First-principles data

formula & symmetry & case & theory & remark & result & observed \\
\hline
HgAg3 & Pm-3m & - & PET-OMAD-S (machine-learned potential) & - & Voigt–Reuss–Hill shear modulus 34.72 GPa; Young's modulus (Voigt–Reuss–Hill average) 94.34 GPa; elastic modulus C$_{11}$ 141.9 GPa; elastic modulus C$_{12}$ 95.87 GPa; elastic modulus C$_{44}$ 45.77 GPa; Poisson's ratio (Voigt–Reuss–Hill average) 0.359 & - \\
GaScAl$_2$O$_6$ (gallium scandium aluminum oxide) & I-42m & - & HSE06 & - & theoretical E$_{gap}$ 3.78 eV & - \\
yttrium lutetium aluminum oxide YLuAl2O6 & P-3m1 & at 20 GPa & PET-OMat-S+D3(BJ) (machine-learned potential) & - & cell volume per atom 10.5 Å³ per atom & - \\
ordered Mg$_{0.5}$Zn$_{0.5}$O & Cm & +1% biaxial strain in the (010) plane & PBEsol & - & electron effective mass m* 0.26 m0 & - \\
Sr$_3$MgNb$_2$O$_9$ (strontium magnesium niobium oxide) & P-3m1 & - & HSE06@PBE & - & theoretical E$_{gap}$ 4.66 eV & - \\
PtPdNi2Si4 & Pm & -0.8% biaxial strain in the (001) plane & LDA & - & cell volume per atom 13.0 Å³ per atom & - \\
intermetallic FeCoPtNi & Pmmm & +4.5% shear strain between [010] and [100] & PBE & - & net magnetization 1.42 μB/atom & unstrained FeCoPtNi (alloy, Fm-3m): saturation moment per atom = 1.452 μB (50 K, isothermal magnetization) \\
GeCO$_4$ & P2 & - & PBEsol & - & theoretical E$_{gap}$ 3.80 eV & - \\
YScInN$_3$ (yttrium scandium indium nitride) & P3m1 & - & r2SCAN+D3(BJ) & - & cell volume per atom 12.7 Å³ per atom & - \\
Cs$_2$AgSbI$_6$ double perovskite & - & - & PW91 & doubtful: it includes the strain energy of another functional's geometry & formation energy -0.97 eV atom⁻¹ & - \\
MnSe$_2$ (manganese selenide) & Pa-3 & spins alternating (111) planes & PBE & - & net magnetization 0.00 μB/atom & MnSe2 (P-3m1): saturation moment per atom = 1.3 μB (monolayer, film, approximate, MBE-grown on GaSe-seeded GaAs) \\
YSc$_3$Ga$_2$N$_6$ (yttrium scandium gallium nitride) & P3m1 & - & MACE-MPA-0 (machine-learned potential) & - & formation energy -1.21 eV atom⁻¹ & - \\